Within hybrid DFT (HSE06), Ga5As4Sb (I-4) is found to have a theoretical minimum direct band gap of 1.176 eV.
Hf3NbC2Si2 (P3m1) was studied in DFT-PBEsol, where its DOS within ~0.4 eV of E_F equals 0.391 states/eV per atom.
Ti substituting for Zr (site 4 of 4) in Zr4VCN4 (Cm) (1 in 12) was studied in DFT (r2SCAN), where its DOS within ~0.4 eV of E_F equals 0.395 states/eV per atom.
corundum-type In2S3 was studied in hybrid DFT (HSE06), where its theoretical widest band gap in the vicinity of the Fermi level equals 1.458 eV and its theoretical electronic gap between occupied and empty levels equals 1.458 eV. Experiment gives In2S3 (I41/amd) a band gap of 2.12 eV (powder, optical characterisation).
Within SevenNet-0 (machine-learned potential), Zr_La (site 3 of 3) in BaLa5Sb6 (barium lanthanum antimonide) (C2/m) (site fraction 1/15) is found to have a substitution energy E_sub of 1.5 eV.
La2Sc2Ge2N (I4/mmm) was studied in r²SCAN-L, where its DOS within ~0.4 eV of E_F equals 0.638 states/eV per atom.
The (0001) face of intermetallic Fe4Co (P-3m1) (thickness t = 19.2 Å) was studied in DFT-PBEsol, where its workfunction equals 5.3 eV.
Within DFT (r2SCAN), YSc2WHf3N8 (C2/m) is found to have an atomic volume of 12 Å³ per atom.
Within DFT (r2SCAN), the (110) face of intermetallic WPt3Ni (C2/c) (thickness t = 8.4 Å) is found to have an average nearest-neighbor distance of 2.564 angstrom, a separation of the film's two opposite outermost atomic planes of 7.857 angstrom and a smallest interatomic separation of 2.486 angstrom.
Within SOGGA, the (110) face of intermetallic Ta3VW2 (P4/mmm) (thickness t = 9.0 Å) is found to have a workfunction of 4.8 eV.
The (10-10) face of intermetallic MnNi3Zn2 (P-3m1) (thickness t = 7.0 Å) was studied in DFT (r2SCAN), where its DOS within ~0.2 eV of E_F equals 0.537 states/eV per atom, its spin polarisation of the electronic states near the Fermi level equals -16.77 % and its maximum local spin moment equals 4.106 μ_B.
Within DFT-PBEsol, N_O (site 1 of 6) in KNaNb2O6 (potassium sodium niobium oxide) (Pm) (site fraction 1/24) is found to have a net spin magnetic moment per cell of 1 μ_B and a maximum local spin moment of 0.554 μ_B.
Within r²SCAN+SOC, the (100) face of RbSrCl3 (rubidium strontium chloride) (Pnma) (thickness t = 7.9 Å) (remark: doubtful: it includes the strain energy of another functional's geometry) is found to have a surface energy per unit area of 0.3 J/m2.
The (11-20) surface of KBiSTe (R3m) (8.6 Å film) was studied in hybrid DFT (HSE06), where its conduction band minimum below the vacuum level equals 2.5 eV.
A film, in (100) orientation, of intermetallic WMo (thickness: approx. 8 Å) was studied in rev-vdW-DF2, where its workfunction equals 4.3 eV.
Within PBEsol+U, Au substituting for Fe in FeV2O4 (Fd-3m) (1 in 4) is found to have a DOS within ~0.4 eV of E_F of 0.226 states/eV per atom, a spin polarisation of the electronic states near the Fermi level of 99.78 %, a net spin magnetic moment per cell of 3 μ_B and a maximum local spin moment of 4.140 μ_B.